C11H8Br2 (P-1): theory against experiment

### Volume
| source | value | notes |
|---|---|---|
| r²SCAN+rVV10 | 11.19 Å³/atom | calculated |
| lab | 11.50 Å³/atom | 93 K, diffraction |